DFT results

Within TM, Rb2PdF2I2 (Pmm2, #25) is found to have a mean electron mass of 0.80 m_e.
Within rVV10, ZrNb2ReS8 (P3m1, #156) is found to have a spin polarisation near the Fermi level of -6.86 %, a shear modulus (Hill average) of 19.38 GPa, a Young's modulus (Hill average) of 51.58 GPa, an elastic constant C11 of 145.3 GPa, an elastic constant C12 of 75.61 GPa and an elastic constant C13 of 9.74 GPa.
TiZrTaSe6 (P3m1, #156) ((0001) in-plane biaxial strain of +1.5%) was studied in HSE06 hybrid DFT, where its density of states within about 0.2 eV of the Fermi level equals 0.309 states/eV per atom.
B4PBiSb2 (R3m, #160) was studied in r2SCAN meta-GGA, where its density equals 6.404 g/cm³, its mean distance to the nearest neighbour equals 2.164 Å, its lattice constant a equals 3.640 Å, its lattice constant c equals 35.70 Å and its mean distance from the Bi site to its 4 nearest neighbours equals 2.304 Å.
Within r2SCAN meta-GGA, HfGeO4 (I41/amd, #141) is found to have a volume of 11.6 Å³/atom. When HfGeO4 (I41/a) is measured, the volume is 10.34 Å³/atom (diffraction).
wurtzite CdS (-1.5% axial strain in the [1-100] direction) was studied in Stillinger-Weber (force field), where its volume equals 24.6 Å³/atom. In the lab, unstrained CdS (P63mc) shows a volume of 25.12 Å³/atom (diffraction).
Within DFT (PBEsol), rock-salt LaO (Fm-3m, #225) ((001) in-plane biaxial strain of +3%) is found to have a density of states within about 0.2 eV of the Fermi level of 0.527 states/eV per atom, a mean Fermi velocity of 6.741 10⁵ m/s, a Drude plasma energy (mean over directions) of 6.484 eV, a Drude plasma energy (in the basal plane) of 6.416 eV, a Drude plasma energy (along c) of 6.617 eV and a resistivity times mean free path, ρλ (mean over directions) of 8.843 10⁻¹⁶ Ω m².
Within DFT (PBEsol), RhAg (P-3m1, #164) is found to have a phonon-limited resistivity at 300 K of 11.1 μΩ cm.